According to PET-OMAD-S+D3(BJ) (machine-learned potential), SiO₂ in I4₁/amd (P = 8 GPa) has an average volume per atom of 8.2 A^3/atom. As measured, SiO2 (P3221) at ambient pressure has a volume of 12.55 Å³/atom (diffraction).